DFT results

| formula | space group | system | theory | result | experimental value |
|---|---|---|---|---|---|
| Ti3CN2 | P-3m1 | - | DFT (r2SCAN) | mass density 5.242 g/cm³; mean distance to the closest neighbouring atom 2.120 Å; a 3.016 Å; unit-cell parameter c 7.385 Å; mean distance d_avg of the 6 nearest atoms from the Ti site 2.132 Å | - |
| L12 Au3Pt | Pm-3m | - | DFT (PBEsol) | mass density 19.84 g/cm³; mean distance to the closest neighbouring atom 2.855 Å; a 4.037 Å; mean Pt–neighbor distance (12 nearest neighbors) 2.855 Å; mean Au–neighbor distance (12 nearest neighbors) 2.855 Å | - |
| NaKTe | P4/nmm | - | DFT (PBEsol) | mass density 3.093 g/cm³; mean distance to the closest neighbouring atom 3.237 Å; a 4.969 Å; unit-cell parameter c 8.249 Å; mean distance d_avg of the 4 nearest atoms from the Na site 3.113 Å | - |
| MgGeP2 (magnesium germanium diphosphide) | R-3m | - | DFT (r2SCAN) | mass density 3.731 g/cm³; mean distance to the closest neighbouring atom 2.565 Å; a 3.594 Å; unit-cell parameter c 18.96 Å; mean distance d_avg of the 6 nearest atoms from the P site 2.611 Å | MgGeP2 (sphalerite, F-43m): density 2.92 g/cm³ (298 K, X-ray) |
| N-phase sodium metaniobate | - | - | DFT (PBEsol) | mass density 4.555 g/cm³; mean distance to the closest neighbouring atom 1.998 Å; a 5.494 Å; unit-cell parameter c 13.71 Å; mean distance d_avg of the 6 nearest atoms from the Na site 2.482 Å | a = 5.486, c = 13.73 Å (84 K, diffraction); NaNbO3 (natroniobite): density 4.4 g/cm³ (natural mineral) |
| chalcopyrite CuTlS2 | I-42d | - | DFT (r2SCAN) | mass density 6.197 g/cm³; mean distance to the closest neighbouring atom 2.370 Å; a 5.623 Å; unit-cell parameter c 11.26 Å; mean distance d_avg of the 2 nearest atoms from the S site 2.296 Å | density 6.32 g/cm³ (chalcopyrite), a = 5.58, c = 11.16 Å (chalcopyrite, 298 K) |
| cubic gallium monophosphide | - | biaxially strained by -0.8% in the (001) plane | DFT (PBEsol) | mass density 4.203 g/cm³; mean distance to the closest neighbouring atom 2.347 Å; smallest first-neighbour distance of gallium 2.347 Å; d_max from Ga to its first coordination shell 2.347 Å; (001) out-of-plane strain 0.713 % | unstrained GaP (zincblende, F-43m): density 4.14 g/cm³ (300 K) |
| ordered Ba0.25Sr0.75O | Pm-3m | - | DFT (PBEsol) | mass density 5.365 g/cm³; mean distance to the closest neighbouring atom 2.619 Å; a 5.237 Å; mean Sr–neighbor distance (6 nearest neighbors) 2.619 Å; mean Ba–neighbor distance (6 nearest neighbors) 2.619 Å | - |
| Ga3RhLa | I4mm | - | DFT (PBEsol) | mass density 7.770 g/cm³; mean distance to the closest neighbouring atom 2.598 Å; a 4.293 Å; unit-cell parameter c 10.46 Å; avg. 1NN shell distance (Ga site) 2.552 Å | - |
| CdAg2Au | P-3m1 | - | DFT (PBEsol) | mass density 12.54 g/cm³; mean distance to the closest neighbouring atom 2.889 Å; a 2.914 Å; unit-cell parameter c 9.457 Å; mean distance d_avg of the 12 nearest atoms from the Cd site 2.919 Å | - |
| Mg4Tl3Ag | Im-3m | - | DFT (PBEsol) | mass density 7.761 g/cm³; mean distance to the closest neighbouring atom 3.052 Å; a 7.048 Å; mean Tl–neighbor distance (8 nearest neighbors) 3.052 Å; mean Ag–neighbor distance (8 nearest neighbors) 3.052 Å | - |
| hexagonal NiSe | P63/mmc | - | DFT (PBEsol) | mass density 7.755 g/cm³; mean distance to the closest neighbouring atom 2.464 Å; a 3.652 Å; unit-cell parameter c 5.104 Å; mean distance d_avg of the 6 nearest atoms from the Se site 2.464 Å | density 7.2 g/cm³ (hexagonal, 298 K), a = 3.67, c = 5.34 Å (NiAs type (β), X-ray powder diffraction) |
| B2 LaMg | Pm-3m | +1% uniaxial deformation along [001] | DFT (PBEsol) | mass density 4.529 g/cm³; mean distance to the closest neighbouring atom 3.388 Å; smallest first-neighbour distance of lanthanum 3.388 Å; d_max from La to its first coordination shell 3.388 Å; ⟨ε⊥⟩ -0.392 % | - |
| CsCl-type AuY | - | - | DFT (PBEsol) | mass density 10.63 g/cm³; mean distance to the closest neighbouring atom 3.072 Å; mean Au–neighbor distance (8 nearest neighbors) 3.072 Å | - |
| NiHfGe | F-43m | - | DFT (PBEsol) | mass density 10.64 g/cm³; mean distance to the closest neighbouring atom 2.504 Å; a 5.783 Å; mean distance d_avg of the 4 nearest atoms from the Ge site 2.504 Å | - |
| Mg4Sc | I4/m | - | DFT (PBEsol) | mass density 2.086 g/cm³; mean distance to the closest neighbouring atom 3.076 Å; a 6.929 Å; unit-cell parameter c 4.714 Å; mean distance d_avg of the 12 nearest atoms from the Mg site 3.178 Å | - |
| Pt (platinum) | Fm-3m | biaxially strained by -1.5% in the (001) plane | DFT (PBEsol) | mass density 21.74 g/cm³; mean distance to the closest neighbouring atom 2.729 Å; smallest first-neighbour distance of platinum 2.729 Å; d_max from Pt to its first coordination shell 2.780 Å; (001) out-of-plane strain 2.162 % | unstrained Pt (cubic, Fm-3m): density 21.5 g/cm³ (298 K) |
| ZnCd2S3 | I-4m2 | - | DFT (PBEsol) | mass density 4.686 g/cm³; mean distance to the closest neighbouring atom 2.431 Å; a 3.990 Å; unit-cell parameter c 17.20 Å; mean distance d_avg of the 4 nearest atoms from the S site 2.459 Å | - |
| In2AsN | P-4m2 | - | DFT (PBEsol) | mass density 6.254 g/cm³; mean distance to the closest neighbouring atom 2.325 Å; mean As–neighbor distance (4 nearest neighbors) 2.569 Å; mean N–neighbor distance (4 nearest neighbors) 2.243 Å | - |
| OsS2 | Pnnm | - | DFT (PBEsol) | mass density 9.250 g/cm³; mean distance to the closest neighbouring atom 2.317 Å; a 4.506 Å; b-axis length 5.617 Å; unit-cell parameter c 3.608 Å; mean distance d_avg of the 6 nearest atoms from the Os site 2.332 Å | OsS2 (erlichmanite (pyrite type), Pa-3): density 9.59 g/cm³ (calculated from X-ray cell) |
| rock salt scandium monoarsenide | Fm-3m | - | DFT (PBEsol) | mass density 5.029 g/cm³; mean distance to the closest neighbouring atom 2.705 Å; a 5.410 Å; mean distance d_avg of the 6 nearest atoms from the As site 2.705 Å | a = 5.46 Å (NaCl type) |
| RuMoN | P4/nmm | - | DFT (r2SCAN) | mass density 10.22 g/cm³; mean distance to the closest neighbouring atom 2.258 Å; a 2.834 Å; unit-cell parameter c 8.538 Å; mean distance d_avg of the 5 nearest atoms from the Mo site 2.126 Å | - |
| WMoC | Pmn21 | - | DFT (PBEsol) | mass density 13.20 g/cm³; mean distance to the closest neighbouring atom 2.096 Å; a 3.003 Å; b-axis length 5.218 Å; unit-cell parameter c 4.684 Å; mean distance d_avg of the 3 nearest atoms from the Mo site 2.101 Å | - |
| ordered Ga0.5In0.5P | P3m1 | - | DFT (PBEsol) | mass density 4.510 g/cm³; mean distance to the closest neighbouring atom 2.406 Å; a 3.986 Å; unit-cell parameter c 6.594 Å; mean distance d_avg of the 4 nearest atoms from the In site 2.506 Å | - |
| Al5Cu | P2/m | - | DFT (PBEsol) | mass density 3.604 g/cm³; mean distance to the closest neighbouring atom 2.702 Å; a 4.840 Å; b-axis length 2.765 Å; unit-cell parameter c 6.840 Å; β (conventional cell) 92.41 deg | - |
| Cr2B | I4/mcm | - | DFT (PBEsol) | mass density 6.970 g/cm³; mean distance to the closest neighbouring atom 2.154 Å; a 5.083 Å; unit-cell parameter c 4.234 Å; mean distance d_avg of the 15 nearest atoms from the Cr site 2.500 Å | density 6.53 g/cm³ (CuAl2 type, theoretical (X-ray) density), a = 5.18, c = 4.31 Å (Fe2B type) |
| CrB-type scandium monosilicide | - | - | DFT (PBEsol) | mass density 3.433 g/cm³; mean distance to the closest neighbouring atom 2.583 Å; a 3.951 Å; b-axis length 9.832 Å; unit-cell parameter c 3.637 Å; mean distance d_avg of the 15 nearest atoms from the Sc site 3.152 Å | density 3.36 g/cm³ (CrB type), a = 3.988, b = 9.882, c = 3.659 Å (powder, experimental cell quoted from ICSD 42946, on the paper's own axes) |
| CsCl-type MgPd | Pm-3m | - | DFT (PBEsol) | mass density 7.001 g/cm³; mean distance to the closest neighbouring atom 2.721 Å; a 3.142 Å; mean distance d_avg of the 8 nearest atoms from the Mg site 2.721 Å | a = 3.17 Å (B2) |
| rock salt strontium monotelluride | - | - | DFT (PBEsol) | mass density 4.958 g/cm³; mean distance to the closest neighbouring atom 3.303 Å; a 6.606 Å; mean distance d_avg of the 6 nearest atoms from the Te site 3.303 Å | density 4.83 g/cm³ (rock-salt), a = 6.66 Å (cF8) |
| AlGa2P3 | P3m1 | - | DFT (PBEsol) | mass density 3.550 g/cm³; mean distance to the closest neighbouring atom 2.357 Å; a 3.853 Å; unit-cell parameter c 9.435 Å; mean distance d_avg of the 4 nearest atoms from the P site 2.359 Å | - |
| TlLiGe | F-43m | - | DFT (PBEsol) | mass density 7.108 g/cm³; mean distance to the closest neighbouring atom 2.782 Å; a 6.426 Å; mean distance d_avg of the 4 nearest atoms from the Tl site 2.782 Å | - |
| ZrC2 | P6/mmm | - | DFT (r2SCAN) | mass density 6.491 g/cm³; mean distance to the closest neighbouring atom 2.067 Å; a 3.221 Å; unit-cell parameter c 3.281 Å; mean distance d_avg of the 3 nearest atoms from the C site 1.860 Å | - |